{"formula": "Mg2LaTaO6", "sg": "R-3, #148", "case": "pressurized to 2.5 GPa", "xc": "DD-RSH-CAM", "photon energy at which the absorption coefficient reaches 10 μm⁻¹ [eV]": 7.227, "spectral reflectance at 589 nm [%]": 9.260, "n at 589 nm": 1.875, "imaginary part of the refractive index at 589 nm": 0.000, "n at 193 nm": 2.287, "imaginary part of the refractive index at 193 nm": 0.000}
{"formula": "Cu2BiScSe4", "sg": "Amm2, #38", "xc": "mBEEF", "photon energy at which the absorption coefficient reaches 10 μm⁻¹ [eV]": 1.338, "spectral reflectance at 589 nm [%]": 36.56, "n at 589 nm": 3.556, "imaginary part of the refractive index at 589 nm": 1.290, "n at 193 nm": 1.485, "imaginary part of the refractive index at 193 nm": 1.518}
{"formula": "HRhS2", "sg": "Pmn2_1, #31", "xc": "HSE06+D3(BJ)", "photon energy at which the absorption coefficient reaches 10 μm⁻¹ [eV]": 1.927, "spectral reflectance at 589 nm [%]": 42.58, "n at 589 nm": 4.597, "imaginary part of the refractive index at 589 nm": 0.836, "n at 193 nm": 1.728, "imaginary part of the refractive index at 193 nm": 1.326}
{"formula": "BeMnS2", "sg": "I-42d", "case": "at 4.5 GPa", "xc": "r²SCAN", "photon energy at which the absorption coefficient reaches 10 μm⁻¹ [eV]": 2.926, "spectral reflectance at 589 nm [%]": 21.34, "n at 589 nm": 2.717, "imaginary part of the refractive index at 589 nm": 0.000, "n at 193 nm": 2.441, "imaginary part of the refractive index at 193 nm": 1.377}
{"formula": "Ba2LaAcO4I2", "sg": "Amm2, #38", "xc": "B3LYP", "photon energy at which the absorption coefficient reaches 10 μm⁻¹ [eV]": 5.928, "spectral reflectance at 589 nm [%]": 10.72, "n at 589 nm": 1.973, "imaginary part of the refractive index at 589 nm": 0.000, "n at 193 nm": 2.881, "imaginary part of the refractive index at 193 nm": 0.459}
{"formula": "Ga4TiO8", "sg": "C2/m", "case": "+4.5% shear strain between [001] and [010]", "xc": "r²SCAN", "photon energy at which the absorption coefficient reaches 10 μm⁻¹ [eV]": 4.010, "spectral reflectance at 589 nm [%]": 12.55, "n at 589 nm": 2.097, "imaginary part of the refractive index at 589 nm": 0.000, "n at 193 nm": 2.007, "imaginary part of the refractive index at 193 nm": 0.616}
{"formula": "chalcopyrite-type CuPN2", "xc": "PBEsol", "photon energy at which the absorption coefficient reaches 10 μm⁻¹ [eV]": 3.074, "spectral reflectance at 589 nm [%]": 23.20, "n at 589 nm": 2.859, "imaginary part of the refractive index at 589 nm": 0.011, "n at 193 nm": 2.265, "imaginary part of the refractive index at 193 nm": 0.879}
{"formula": "In3GaAl2As6", "sg": "Cm, #8", "case": "+1.2% isotropic strain within the (001) plane", "xc": "HSE06", "photon energy at which the absorption coefficient reaches 10 μm⁻¹ [eV]": 2.454, "spectral reflectance at 589 nm [%]": 31.01, "n at 589 nm": 3.499, "imaginary part of the refractive index at 589 nm": 0.216, "n at 193 nm": 1.797, "imaginary part of the refractive index at 193 nm": 2.673}
{"formula": "matlockite-type bismuth(III) oxybromide", "case": "-4.5% (001) biaxial strain, out-of-plane dimension fixed", "xc": "GW (G0W0 from PBE)", "photon energy at which the absorption coefficient reaches 10 μm⁻¹ [eV]": 4.922, "spectral reflectance at 589 nm [%]": 18.38, "n at 589 nm": 2.501, "imaginary part of the refractive index at 589 nm": 0.000, "n at 193 nm": 3.283, "imaginary part of the refractive index at 193 nm": 2.031, "measured": "BiOBr (layered BiOBr, P4/nmm): refractive index 2.2 (nanostructure, at 1550 nm, in the basal plane, spectral ellipsometry)"}
{"formula": "HgBrI", "sg": "Cmc2_1, #36", "case": "pressurized to 4 GPa", "xc": "DD-RSH-CAM", "photon energy at which the absorption coefficient reaches 10 μm⁻¹ [eV]": 3.134, "spectral reflectance at 589 nm [%]": 21.04, "n at 589 nm": 2.695, "imaginary part of the refractive index at 589 nm": 0.000, "n at 193 nm": 2.525, "imaginary part of the refractive index at 193 nm": 0.920}
{"formula": "chalcopyrite AISe", "sg": "I-42d, #122", "case": "+2.4% axial strain in the [001] direction", "xc": "rMGGAC", "remark": "doubtful: the run may have ended in a false, metastable or unconverged electronic or spin state", "photon energy at which the absorption coefficient reaches 10 μm⁻¹ [eV]": 2.586, "spectral reflectance at 589 nm [%]": 21.70, "n at 589 nm": 2.712, "imaginary part of the refractive index at 589 nm": 0.275, "n at 193 nm": 2.428, "imaginary part of the refractive index at 193 nm": 1.676, "measured": "unstrained AgInSe2 (chalcopyrite, I-42d): refractive index 2.62 (at 10600 nm)"}
{"formula": "ScAg2AsS4", "sg": "P2/m", "xc": "r²SCAN", "photon energy at which the absorption coefficient reaches 10 μm⁻¹ [eV]": 1.622, "spectral reflectance at 589 nm [%]": 44.24, "n at 589 nm": 4.245, "imaginary part of the refractive index at 589 nm": 1.716, "n at 193 nm": 1.319, "imaginary part of the refractive index at 193 nm": 1.722}
{"formula": "chalcopyrite CGSe", "sg": "I-42d, #122", "xc": "HSE06", "photon energy at which the absorption coefficient reaches 10 μm⁻¹ [eV]": 2.754, "spectral reflectance at 589 nm [%]": 23.47, "n at 589 nm": 2.869, "imaginary part of the refractive index at 589 nm": 0.163, "n at 193 nm": 2.460, "imaginary part of the refractive index at 193 nm": 1.741, "measured": "refractive index 2.8 (chalcopyrite)"}
{"formula": "YAlTa2O8", "sg": "P2, #3", "xc": "PBEsol", "photon energy at which the absorption coefficient reaches 10 μm⁻¹ [eV]": 4.342, "spectral reflectance at 589 nm [%]": 15.89, "n at 589 nm": 2.326, "imaginary part of the refractive index at 589 nm": 0.000, "n at 193 nm": 1.940, "imaginary part of the refractive index at 193 nm": 1.155}
{"formula": "Al3BNP3", "sg": "Cm, #8", "case": "-1% isotropic strain within the (010) plane", "xc": "HSE06", "photon energy at which the absorption coefficient reaches 10 μm⁻¹ [eV]": 3.133, "spectral reflectance at 589 nm [%]": 26.29, "n at 589 nm": 3.103, "imaginary part of the refractive index at 589 nm": 0.061, "n at 193 nm": 2.656, "imaginary part of the refractive index at 193 nm": 2.805}
{"formula": "ScTiNO2", "sg": "Imma, #74", "xc": "PBEsol0", "photon energy at which the absorption coefficient reaches 10 μm⁻¹ [eV]": 2.898, "spectral reflectance at 589 nm [%]": 24.11, "n at 589 nm": 2.922, "imaginary part of the refractive index at 589 nm": 0.133, "n at 193 nm": 2.381, "imaginary part of the refractive index at 193 nm": 1.495}
{"formula": "Ruddlesden-Popper Ba2SnO4", "sg": "I4/mmm", "case": "+2% uniaxial strain along [110], other dimensions held", "xc": "r²SCANh", "photon energy at which the absorption coefficient reaches 10 μm⁻¹ [eV]": 4.999, "spectral reflectance at 589 nm [%]": 10.59, "n at 589 nm": 1.965, "imaginary part of the refractive index at 589 nm": 0.000, "n at 193 nm": 2.424, "imaginary part of the refractive index at 193 nm": 0.460}
{"formula": "ordered Ba0.5Sr0.5O2", "sg": "C2/m, #12", "xc": "HSE06", "photon energy at which the absorption coefficient reaches 10 μm⁻¹ [eV]": 5.824, "spectral reflectance at 589 nm [%]": 8.766, "n at 589 nm": 1.841, "imaginary part of the refractive index at 589 nm": 0.000, "n at 193 nm": 2.089, "imaginary part of the refractive index at 193 nm": 0.321}
{"formula": "KScC2O6", "sg": "R-3, #148", "xc": "PBEsol", "photon energy at which the absorption coefficient reaches 10 μm⁻¹ [eV]": 4.730, "spectral reflectance at 589 nm [%]": 8.395, "n at 589 nm": 1.816, "imaginary part of the refractive index at 589 nm": 0.000, "n at 193 nm": 1.720, "imaginary part of the refractive index at 193 nm": 0.763}
{"formula": "B2PN", "sg": "Amm2, #38", "xc": "r²SCAN+rVV10", "photon energy at which the absorption coefficient reaches 10 μm⁻¹ [eV]": 2.085, "spectral reflectance at 589 nm [%]": 30.29, "n at 589 nm": 3.372, "imaginary part of the refractive index at 589 nm": 0.484, "n at 193 nm": 2.184, "imaginary part of the refractive index at 193 nm": 0.608}
{"formula": "cinnabar-type mercury(II) telluride", "case": "uniaxial [0001] strain of -3.6%, laterally clamped", "xc": "r²SCAN", "photon energy at which the absorption coefficient reaches 10 μm⁻¹ [eV]": 1.853, "spectral reflectance at 589 nm [%]": 52.95, "n at 589 nm": 5.477, "imaginary part of the refractive index at 589 nm": 2.149, "n at 193 nm": 1.108, "imaginary part of the refractive index at 193 nm": 1.591, "measured": "unstrained HgTe (F-43m): refractive index 3.7"}
{"formula": "Na2Se5", "sg": "C2/m, #12", "case": "+2.25% shear deformation between [001] and [010]", "xc": "GW (G0W0 from HSE06)", "photon energy at which the absorption coefficient reaches 10 μm⁻¹ [eV]": 2.209, "spectral reflectance at 589 nm [%]": 34.80, "n at 589 nm": 3.851, "imaginary part of the refractive index at 589 nm": 0.305, "n at 193 nm": 1.483, "imaginary part of the refractive index at 193 nm": 1.522}
{"formula": "molybdenum(IV) selenide (MoSe2)", "sg": "P-6m2, #187", "xc": "PBEsol", "photon energy at which the absorption coefficient reaches 10 μm⁻¹ [eV]": 1.933, "spectral reflectance at 589 nm [%]": 42.22, "n at 589 nm": 4.573, "imaginary part of the refractive index at 589 nm": 0.773, "n at 193 nm": 1.117, "imaginary part of the refractive index at 193 nm": 2.071, "measured": "MoSe2 (2H, P63/mmc): refractive index 4.8 (at 630 nm, Kramers-Kronig reflectivity)"}
{"formula": "Al4B2N2As3P", "sg": "P1", "xc": "r²SCAN", "photon energy at which the absorption coefficient reaches 10 μm⁻¹ [eV]": 2.799, "spectral reflectance at 589 nm [%]": 28.76, "n at 589 nm": 3.309, "imaginary part of the refractive index at 589 nm": 0.106, "n at 193 nm": 2.240, "imaginary part of the refractive index at 193 nm": 2.655}